Calculated properties

According to DFT-PBEsol, ScPb2TaO6 [Pmm2, No. 25] has a unit-cell edge length a of 4.007 angstrom, a cell length b of 8.103 angstrom, a lattice parameter c of 4.172 angstrom, a D_calc of 9.028 g/cc and a mean NN distance of 2.045 angstrom.

At the DFT-PBE level, ScTaO4 [P2_1/c, No. 14] shows a unit-cell edge length a of 7.451 angstrom, a cell length b of 5.194 angstrom, a lattice parameter c of 7.570 angstrom, a D_calc of 6.682 g/cc, a mean NN distance of 1.968 angstrom and a conventional unit cell angle β of 100.4 deg.

According to DFT-r2SCAN, NaCrSe2 [R-3m, No. 166] (+2% equibiaxial strain in (0001)) has a unit-cell edge length a of 3.833 angstrom, a lattice parameter c of 19.95 angstrom, a D_calc of 4.570 g/cc, a mean NN distance of 2.684 angstrom, a shortest Se–neighbor distance in the first coordination shell of 2.589 angstrom and a largest Se–ligand distance in the first coordination shell of 2.589 angstrom. When unstrained NaCrSe2 (F5_1, R-3m) is measured, a = 3.732, c = 20.396 Å.

At the DFT-PBEsol level, MnFe7B4 [Cmm2] (+1.2% biaxial strain in the (001) plane) shows a unit-cell edge length a of 4.183 angstrom, a cell length b of 7.168 angstrom, a lattice parameter c of 6.995 angstrom, a D_calc of 7.744 g/cc, a mean NN distance of 2.125 angstrom and a shortest Mn–neighbor distance in the first coordination shell of 2.158 angstrom.

According to DFT (LDA), La2FeAlO6 [P4/mmm, No. 123] has a unit-cell edge length a of 3.748 angstrom, a lattice parameter c of 7.544 angstrom, a D_calc of 7.154 g/cc and a mean NN distance of 2.028 angstrom.

At the DFT-PBEsol level, Li2HfMoO4 [P-6m2, No. 187] shows a unit-cell edge length a of 2.913 angstrom, a lattice parameter c of 10.47 angstrom, a D_calc of 7.604 g/cc and a mean NN distance of 2.075 angstrom.

At the DFT-PBE level, paraelectric LiNbO3 [R-3c] shows a unit-cell edge length a of 5.221 angstrom, a lattice parameter c of 13.79 angstrom, a D_calc of 4.524 g/cc and a mean NN distance of 1.987 angstrom. In the lab, LiNbO3 (R-3c) shows a = 5.138, c = 13.499 Å (diffraction). In the lab, LiNbO3 (point group 3m, R3c) shows a density of 4.7 g/cm³ (single crystal).

At the DFT-PBEsol level, Ge2N2O [Cc] (+1% uniaxial strain along [010]) shows a unit-cell edge length a of 9.852 angstrom, a cell length b of 5.485 angstrom, a lattice parameter c of 5.926 angstrom, a D_calc of 4.651 g/cc, a mean NN distance of 1.815 angstrom and a shortest Ge–neighbor distance in the first coordination shell of 1.795 angstrom.

According to PBE+D3(BJ), CdPTe3 [C2/m, No. 12] (-1.5% equibiaxial strain in (001)) has a unit-cell edge length a of 6.878 angstrom, a cell length b of 11.92 angstrom, a lattice parameter c of 7.473 angstrom, a D_calc of 5.969 g/cc, a mean NN distance of 2.523 angstrom and a shortest Cd–neighbor distance in the first coordination shell of 2.984 angstrom.

At the DFT-PBEsol level, B4N3As [P3m1, No. 156] shows a unit-cell edge length a of 2.702 angstrom, a lattice parameter c of 9.440 angstrom, a D_calc of 4.456 g/cc and a mean NN distance of 1.617 angstrom.

According to DFT-PBE, SrTiN2 [P-6m2, No. 187] has a unit-cell edge length a of 3.958 angstrom, a lattice parameter c of 4.713 angstrom, a D_calc of 4.246 g/cc and a mean NN distance of 2.285 angstrom.

At the PBE+U level, Sr3Ti4Mn2O15 [C2/m] shows a unit-cell edge length a of 16.67 angstrom, a cell length b of 3.855 angstrom, a lattice parameter c of 9.487 angstrom and a conventional unit cell angle β of 102.5 deg.

At the PBE+D3(BJ) level, Bi2TeI [R-3m, No. 166] shows a unit-cell edge length a of 4.395 angstrom, a lattice parameter c of 52.52 angstrom, a D_calc of 7.627 g/cc, a mean NN distance of 3.107 angstrom, a shortest I–neighbor distance in the first coordination shell of 3.278 angstrom and a largest I–ligand distance in the first coordination shell of 3.278 angstrom. When it is measured, a = 4.38 Å (XRD).

According to DFT-r2SCAN, In2Al4NP5 [Cm] (+0.75% uniaxial strain along [100]) has a unit-cell edge length a of 20.24 angstrom, a cell length b of 3.818 angstrom, a lattice parameter c of 6.664 angstrom, a D_calc of 3.463 g/cc, a mean NN distance of 2.255 angstrom and a shortest In–neighbor distance in the first coordination shell of 2.239 angstrom.

At the DFT-PBE level, ordered FeS0.5Se0.5 [P2_1/m, No. 11] shows a unit-cell edge length a of 6.043 angstrom, a cell length b of 3.290 angstrom, a lattice parameter c of 6.570 angstrom, a D_calc of 6.019 g/cc, a mean NN distance of 2.328 angstrom and a conventional unit cell angle β of 109.8 deg.

At the DFT-r2SCAN level, ordered Si0.5Ge2.5N4 [Pm, No. 6] (-0.8% equibiaxial strain in (001)) shows a unit-cell edge length a of 7.905 angstrom, a cell length b of 3.027 angstrom, a lattice parameter c of 8.001 angstrom, a D_calc of 5.016 g/cc, a mean NN distance of 1.799 angstrom and a shortest Si–neighbor distance in the first coordination shell of 1.734 angstrom.

At the DFT-PBEsol level, Ni2Cu [Fm-3m] (at 20 GPa) shows a unit-cell edge length a of 5.165 angstrom, a D_calc of 8.720 g/cc, a mean NN distance of 2.237 angstrom and a mean distance d_avg of the 4 nearest atoms from the Ni site of 2.237 angstrom.

At the DFT-PBE level, Zn2HfSnN4 [Pc, No. 7] (uniaxially strained by +1.5% along [010]) shows a unit-cell edge length a of 5.470 angstrom, a cell length b of 6.892 angstrom, a lattice parameter c of 5.902 angstrom, a D_calc of 7.223 g/cc, a mean NN distance of 2.074 angstrom and a shortest N–neighbor distance in the first coordination shell of 2.062 angstrom.

At the DFT-r2SCAN level, Mo [Fm-3m, No. 225] shows a unit-cell edge length a of 3.993 angstrom, a D_calc of 10.01 g/cc and a mean NN distance of 2.823 angstrom. Experiment gives Mo (bcc, Im-3m) a density of 10.2 g/cm³ (298 K).

According to DFT-PBEsol, Ge5Si7 [Cm, No. 8] (-1% equibiaxial strain in (001)) has a unit-cell edge length a of 20.30 angstrom, a cell length b of 3.884 angstrom, a lattice parameter c of 6.805 angstrom, a D_calc of 3.696 g/cc, a mean NN distance of 2.367 angstrom and a shortest Ge–neighbor distance in the first coordination shell of 2.385 angstrom.

At the DFT-r2SCAN level, a two-dimensional (2D) nanosheet of VReS4 shows a unit-cell edge length a of 3.123 angstrom, a cell length b of 5.430 angstrom, a mean NN distance of 2.346 angstrom and a vertical distance between the top and bottom atoms of 3.035 angstrom.

According to DFT-PBE, KSbN2O8 [R-3, No. 148] (-1.5% equibiaxial strain in (0001)) has a unit-cell edge length a of 4.542 angstrom, a lattice parameter c of 24.47 angstrom, a D_calc of 3.611 g/cc, a mean NN distance of 1.548 angstrom, a shortest N–neighbor distance in the first coordination shell of 1.247 angstrom and a largest N–ligand distance in the first coordination shell of 1.247 angstrom.

According to DFT-PBE, Na2NiCoAs2 [P-4m2] has a unit-cell edge length a of 3.963 angstrom, a lattice parameter c of 6.910 angstrom, a D_calc of 4.797 g/cc, a mean NN distance of 2.588 angstrom, a shortest Ni–neighbor distance in the first coordination shell of 2.383 angstrom and a largest Ni–ligand distance in the first coordination shell of 2.383 angstrom.

According to DFT-r2SCAN, V2NbN3 [P-6] has a unit-cell edge length a of 5.008 angstrom, a lattice parameter c of 2.786 angstrom, a D_calc of 6.498 g/cc, a mean NN distance of 1.958 angstrom, a shortest Nb–neighbor distance in the first coordination shell of 2.136 angstrom and a largest Nb–ligand distance in the first coordination shell of 2.136 angstrom.

According to DFT-r2SCAN, CoPt2NiSi2 [R3m, No. 160] (P = 5 GPa) has a unit-cell edge length a of 3.791 angstrom, a lattice parameter c of 19.30 angstrom, a D_calc of 11.70 g/cc, a mean NN distance of 2.268 angstrom, a shortest Co–neighbor distance in the first coordination shell of 2.214 angstrom and a largest Co–ligand distance in the first coordination shell of 2.302 angstrom.

According to DFT-r2SCAN, Cu2Cd2N [P4/mmm, No. 123] has a unit-cell edge length a of 3.864 angstrom, a D_calc of 7.738 g/cc, a mean NN distance of 2.232 angstrom, a shortest Cu–neighbor distance in the first coordination shell of 1.932 angstrom and a largest Cu–ligand distance in the first coordination shell of 1.932 angstrom.

At the rev-vdW-DF2 level, Sn4C3Ge [R3m, No. 160] shows a unit-cell edge length a of 3.719 angstrom, a lattice parameter c of 38.14 angstrom, a D_calc of 6.364 g/cc, a mean NN distance of 2.257 angstrom, a shortest Sn–neighbor distance in the first coordination shell of 2.201 angstrom and a largest Sn–ligand distance in the first coordination shell of 2.255 angstrom.

According to DFT-PBE, Sc2Fe4Nb2Si7 [I4/mmm] has a unit-cell edge length a of 12.86 angstrom and a lattice parameter c of 4.972 angstrom.

According to PBE+D3(BJ), TaW2MoS8 [Pmm2, No. 25] has a unit-cell edge length a of 3.192 angstrom, a cell length b of 11.99 angstrom, a lattice parameter c of 5.534 angstrom, a D_calc of 7.063 g/cc and a mean NN distance of 2.412 angstrom.

At the PBE+U level, SrGd2Pd6P6 [Immm, No. 71] shows a unit-cell edge length a of 4.169 angstrom, a cell length b of 9.876 angstrom and a lattice parameter c of 12.59 angstrom.

According to DFT-PBE, a two-dimensional (2D) nanosheet of Nb2MoWS8 has a unit-cell edge length a of 6.550 angstrom, a cell length b of 11.36 angstrom, a mean NN distance of 2.430 angstrom and a vertical distance between the top and bottom atoms of 3.136 angstrom.

At the DFT-PBE level, LaGdO2S [P3m1, No. 156] (uniaxially strained by +3% along [11-20]) shows a unit-cell edge length a of 3.972 angstrom, a lattice parameter c of 6.762 angstrom, a D_calc of 6.351 g/cc, a mean NN distance of 2.450 angstrom, a shortest La–neighbor distance in the first coordination shell of 2.393 angstrom and a largest La–ligand distance in the first coordination shell of 2.418 angstrom.